rVV10 run on Pt3Nb2S8Se2 (space group P-3m1), neutral Pt monovacancy (next to 6 Se), cell size N_atoms = 45 finished: average outward breathing displacement of the defect's nearest neighbours = -0.232 Å, maximum host-atom displacement Δr_max = 0.580 Å
r²SCAN run on Zn3Hg2Se2Te3 (space group Cm), neutral antisite Hg on the Zn sublattice (site 3 of 3), 30-atom host supercell, chemical potentials taken from the elemental phases finished: defect formation energy = 0.96 eV
r²SCAN run on CuScSrTe3 (space group P2_1/m), (010) face, 6.3-Å-thick slab finished: surface energy per unit area = 0.64 J m⁻²
r²SCAN run on ZrNbAlC (space group P63mc), Ge substituting for Al, 1 in 8 finished: mean density of states in a window of roughly ±0.4 eV centred on EF = 0.336 states/eV per atom
HISS run on tantalum (Ta) (space group Fd-3m) finished: cell volume per atom = 18.5 Å3/atom [measured: Ta (P-421m): volume = 18.34 Å³/atom (diffraction)]
r²SCAN run on Mn3Ge (space group P6_3/mmc), (0001) face, 6.2-Å-thick slab finished: mean density of states in a window of roughly ±0.2 eV centred on EF = 0.849 states/eV per atom, spin polarisation of the electronic states near the Fermi level = 10.01 %, max. atomic spin moment ms = 3.113 Bohr magnetons
r²SCAN run on YAgS2 (space group P-421m) finished: me* = 0.48 m₀
HSE06 run on Zn4Cu4Ca, thin (101)-oriented layer, thickness: approx. 11 Å, indexing: ordered cell, substitution: Au for outermost Cu finished: mean density of states in a window of roughly ±0.2 eV centred on EF = 0.345 states/eV per atom
r2SCAN+SOC run on ordered PtS0.75Se1.25, neutral S monovacancy (site 2 of 3) in a sheet, 36-atom host supercell, chemical potentials taken from the elemental phases (remark: doubtful: it includes the strain energy of another functional's geometry) finished: defect formation energy = 2.21 eV
PBEsol run on Sc2Mn3Ge (space group P63/mmc), (10-10) surface, 4.2 Å film finished: mean density of states in a window of roughly ±0.2 eV centred on EF = 1.073 states/eV per atom, spin polarisation of the electronic states near the Fermi level = -22.13 %, max. atomic spin moment ms = 3.345 Bohr magnetons
HSE06 run on Ba6O5F (space group C2/m), (010) surface, 17.4 Å film (remark: doubtful: it includes the strain energy of another functional's geometry) finished: surface energy per unit area = 0.81 J m⁻²
r²SCAN run on CaZn (space group R-3m), Li substituting for Zn, 1 in 14 finished: lattice parameter a = 4.377 Å, lattice parameter c = 21.08 Å, average distance from the dopant site to its 3 nearest neighbors = 2.579 Å, relative change in mean atomic volume = 0.681 %
vdW-DF3-opt2 run on Pt3Nb (space group I4/mmm), Pd-for-Pt substitution (site 1 of 2), doped with 6.67% palladium finished: mean density of states in a window of roughly ±0.4 eV centred on EF = 0.558 states/eV per atom
GW (G0W0 from r2SCAN) run on lanthanum tantalate (LaTaO4) (space group Cmc2_1), Cu-for-Ta substitution, substitution level 1/4 finished: calculated widest band gap in the vicinity of the Fermi level = 3.037 eV, calculated gap between the highest occupied and lowest unoccupied levels = 1.288 eV
LDA run on GaTa5Si2 (space group I4/mcm), neutral Ta monovacancy (4-fold site), 32-atom host supercell, chemical potentials taken from the elemental phases (remark: doubtful: it includes the strain energy of another functional's geometry) finished: defect formation energy = 3.72 eV
LDA run on rhombohedral lithium niobate (space group R3c), Si-for-Li substitution, doped with 25% silicon (remark: doubtful: the moment doesn't fit the electron count, so bands are partly filled on this k-mesh) finished: net spin magnetisation per cell = 2.269 Bohr magnetons, max. atomic spin moment ms = 0.685 Bohr magnetons
r²SCAN run on SnCdAsSb (space group Cc), (010) face, 4.5-Å-thick slab finished: calculated bandgap = 1.06 eV
N12 run on TaZrC, thin (110)-oriented layer, thickness: approx. 9 Å, indexing: ordered cell, substitution: Ge for outermost C finished: work function φ = 3.55 eV
r²SCAN run on Ti3Rh3Pt3Cu2Pd (space group P-1) finished: cell volume per atom = 14.1 Å3/atom
r2SCAN+SOC run on PtPdZn4 (space group C2/m), (110) surface, 13.4 Å film finished: work function φ = 4.29 eV
r²SCAN run on Ga4W2Ta (space group C2/m) (remark: doubtful: a label or description may not fit the structure that was computed) finished: cell volume per atom = 15.5 Å3/atom
r²SCAN run on ScLu2YO6 (space group R3), neutral Lu monovacancy (site 1 of 2), cell size N_atoms = 30 finished: net spin magnetisation per cell = 3 Bohr magnetons, max. atomic spin moment ms = 0.845 Bohr magnetons
r²SCAN run on Bi2S2Se, Br-for-Se substitution in a sheet, substitution level 1/7 finished: lattice parameter a = 4.113 Å, height difference Δz between the highest and lowest atoms = 6.757 Å, average distance from the dopant site to its 6 nearest neighbors = 3.215 Å, relative variation of the area per atom = 1.717 %
BLYP run on Mg8Pt2Bi3 (space group Cmmm), (110) surface, 15.3 Å film finished: mean density of states in a window of roughly ±0.2 eV centred on EF = 0.372 states/eV per atom